Calculated properties

| Formula | Space group | System | Theory | Remark | Result | measured |
|---|---|---|---|---|---|---|
| trigonal Zn3CdS2Se2 | P3m1 | neutral missing Zn atom (site 1 of 3), 32-site supercell | PBEsol | - | average outward breathing displacement of the defect's nearest neighbours -0.112 Å; largest displacement magnitude among host-lattice atoms 0.117 Å | - |
| orthorhombic AlInAs2 | Ima2 | neutral Al-on-As antisite defect (next to 1 Al and 3 In), 32-site supercell | PBE+D3(BJ) | doubtful: the moment doesn't fit the electron count, so bands are partly filled on this k-mesh | net spin magnetization integrated over the cell 0.584 Bohr magnetons; maximum site-projected spin moment 0.175 Bohr magnetons | - |
| half-Heusler LuNiSb | F-43m | (110) surface, 8.7 Å film | PBE | doubtful: it includes the strain energy of another functional's geometry | surface formation energy 1.30 J/m2 | - |
| tetragonal diiron arsenide (Fe2As) | P4/nmm | (001) facet, 5.8 Å slab | PBEsol | - | density of electronic states g(E) within roughly 0.2 eV on either side of the Fermi level 0.741 states/eV per atom; spin polarization near E_F -20.42 %; maximum site-projected spin moment 2.416 Bohr magnetons | - |
| monoclinic In4P2AsSb | Pm | - | PET-OMat-S+D3(BJ) (machine-learned potential) | - | formation enthalpy -0.10 eV per atom | - |
| SnSi2Ge3 | I-4m2 | (100) surface, 8.1 Å film, hydrogen-capped | HSE06@PBE | - | CBM depth below vacuum 3.20 eV | - |
| monoclinic Sn3Ge5S4Se4 | Pm | 2D form, layer number N = 1 | r2SCAN+rVV10 | - | cleaving energy 0.51 J/m2 | - |
| rhombohedral NbTaLiNaO6 | R3 | - | LDA | doubtful: it includes the strain energy of another functional's geometry | formation enthalpy -2.88 eV per atom | - |
| (110) chalcopyrite copper indium telluride surface | - | 6.5 Å slab | PBE | doubtful: it includes the strain energy of another functional's geometry | surface formation energy 0.26 J/m2 | - |
| monoclinic MoNbS4 | Cm | 2D form, 2L | r2SCAN | - | workfunction 6.23 eV | - |
| palladium ditelluride (PdTe2) | - | (10-10)-oriented film, ~11 Å thick | r2SCAN | - | computed energy band gap 0.00 eV | - |
| monoclinic PtSSe | P21/m | neutral missing Pt atom, 24-atom cell, chemical potentials of the pure elements | r2SCAN+rVV10 | doubtful: it includes the strain energy of another functional's geometry | E_f 3.00 eV | - |
| (100) tetragonal In4CuAg surface | I422 | 6.9 Å slab | r2SCAN | doubtful: it includes the strain energy of another functional's geometry | surface formation energy 0.55 J/m2 | - |
| monoclinic SnZrSSe3 | Cm | 2D form, 2L | HSE06@PBE | doubtful | VBM depth below vacuum 6.43 eV | - |
| rhombohedral FeBi2ScO6 | R3 | - | LDA | - | maximum site-projected spin moment 4.079 Bohr magnetons | - |
| Ru4Ge3Si | R3 | - | PBE | - | computed gap between the highest occupied and lowest unoccupied levels 0.131 eV | - |
| tetragonal SnZn4SiO8 | I-4 | - | PBEsol | - | lattice constant a 7.150 Å; unit-cell edge length c 6.742 Å | - |
| monoclinic ZrHfSr2S4O2 | C2/m | - | MACE-MPA-0 (machine-learned potential) | doubtful: the cell and its end members may not have kept one structure | energy relative to the composition-weighted average of Sr2HfZrO6 and Sr2HfZrS6 in their I4/m forms 35.94 meV atom⁻¹ | - |
| monoclinic V3Ga3N8 | Pm | neutral H interstitial defect, 28-site supercell | revTPSS | - | net spin magnetization integrated over the cell 1 Bohr magnetons; maximum site-projected spin moment 0.509 Bohr magnetons | - |
| In2AlP2As | P3m1 | (11-20) surface, 10.4 Å film | PW91 | - | VBM depth below vacuum 5.22 eV | - |
| Zn2PBr | R3m | sheet, 1 layer | PBE+rVV10L | doubtful | VBM depth below vacuum 4.10 eV | - |
| (010) monoclinic AlIn2Cu3O6 surface | C2/m | 14.4 Å slab | PBE | - | average nearest-neighbor distance ⟨d_NN⟩ 1.915 Å; film thickness measured between the outermost atomic centers 12.62 Å; shortest interatomic distance d_min 1.842 Å | - |
| rhombohedral gallium(II) sulfide (GaS) | R3m | 2D form, 2L | HSE06@PBE | - | VBM depth below vacuum 6.44 eV | GaS (P63/mmc): ionisation energy = 6.5 eV |
| monoclinic W3S4Se2 | Cm | 2D form, layer number N = 1 | PBE+D3(BJ) | doubtful | CBM depth below vacuum 3.94 eV | - |
| B20 AlPt | - | - | PBEsol | doubtful: it includes the strain energy of another functional's geometry | formation enthalpy -1.04 eV per atom | formation enthalpy = -199.9 kJ/mol (quoted from the de Boer and Pretorius compilations) |
| 2H-tungsten ditelluride | P63/mmc | 2D form, 3L | rev-vdW-DF2 | - | average nearest-neighbor distance ⟨d_NN⟩ 2.736 Å; distance between the outermost atomic planes 17.85 Å; average interlayer spacing 7.106 Å | - |
| chalcopyrite SnBeAs2 | - | neutral missing As atom, 32-site supercell | PBEsol | doubtful: the moment doesn't fit the electron count, so bands are partly filled on this k-mesh | net spin magnetization integrated over the cell 0.607 Bohr magnetons; maximum site-projected spin moment 0.052 Bohr magnetons | - |
| cubic Ni2CuO4 | Fd-3m | neutral missing Cu atom, 28-site supercell | PBEsol | - | average outward breathing displacement of the defect's nearest neighbours 0.066 Å; largest displacement magnitude among host-lattice atoms 0.067 Å | - |
| hexagonal MoVN2 | P63/mmc | Co incorporated on the vanadium sublattice, substituted fraction x = 1/8 | PBE | - | density of electronic states g(E) within roughly 0.4 eV on either side of the Fermi level 0.423 states/eV per atom; spin polarization near E_F 3.74 %; net spin magnetization integrated over the cell 3.022 Bohr magnetons; maximum site-projected spin moment 1.802 Bohr magnetons | - |
| low cristobalite (silica) | - | (001) facet, 8.9 Å slab | WC | doubtful: it includes the strain energy of another functional's geometry | surface formation energy 1.97 J/m2 | SiO2 (amorphous): mean surface energy = 0.26 J/m² (296 K, total surface energy, anhydrous, heat of solution) |
| Mo3Se5S | - | 2D form | HSE06@PBE | - | computed energy band gap 1.98 eV | - |
| monoclinic NiCoGeSi | P21/m | - | PW91 | doubtful: it includes the strain energy of another functional's geometry | formation enthalpy -0.37 eV per atom | - |